* LiCrP2Se6 (space group C2, No. 5): r2SCAN+rVV10 formation energy -0.57 eV/atom
* Bi2OS2 (space group P4/nmm): HSE calculated direct band gap 1.30 eV [measured: band gap = 0.99 eV (tetragonal layered, CeOBiS2 type, powder, diffuse reflectance)]
* K12Fe24O41 (space group P-3m1, No. 164): r2SCAN+U formation energy -1.73 eV/atom
* RaBa2Br6 (space group I4/mmm, No. 139): r2SCAN+rVV10 volume per atom 38.4 Å³/atom
* Y3Ir2Pt2Ga4 (space group Immm, No. 71): GGA-PBE volume per atom 19.1 Å³/atom
* K2NaAuTe2 (space group Ibam, No. 72): GGA-PBE density ρ 3.89 g/cm^3, energy relative to competing phases 51 meV atom⁻¹, cohesive energy (E_coh) 2.59 eV/atom
* ScFeP (space group Pnma, No. 62): r²SCAN magnetic moment per atom 0.67 μ_B/atom
* Mn2Ni3As3 (space group P6_3/mcm, No. 193): r²SCAN formation energy -0.25 eV/atom
* Rb2GeBr6 (space group Fm-3m): r²SCAN volume per atom 32.7 Å³/atom
* Ca2BC2N2(CN) (space group P1, No. 1): r²SCAN formation energy -0.39 eV/atom
* chalcopyrite CuGaTe2, species: O2: r²SCAN energy liberated on incorporation of O2 5.39 eV per molecule, O2 uptake by weight in the first reaction step 3.1 %
* Pd2ClF3 (space group Pmn21): r2SCANh magnetic moment per atom 0.00 μ_B/atom
* SiP2 (space group P2, No. 3): r2SCAN+rVV10 density ρ 2.74 g/cm^3, energy relative to competing phases 195 meV atom⁻¹, cohesive energy (E_coh) 3.95 eV/atom, density of states at the Fermi level 0.22 per eV per atom
* BaCrO4 (space group I4_1/a, No. 88), without spin polarization: r2SCAN+U formation energy -2.48 eV/atom [measured: BaCrO4 (Pnma): formation enthalpy = -342.2 kcal/mol (298 K)]
* ScAl2N3 (space group Cmc2_1, No. 36): HSE formation energy -1.58 eV/atom
* Ca3Mn2B10 (space group P2/m, No. 10): r²SCAN magnetic moment per atom 0.00 μ_B/atom